Calculated properties

Crystal, Symmetry, System, Method, Volume in LDA [Å³ per atom], Formation energy in LDA [eV per atom], lab value
rock-salt TiN, #225, compare: elements, LDA, 9.07, -2.147, "volume = 9.51 Å³/atom (diffraction), formation enthalpy = -80 kcal/mol (298 K)"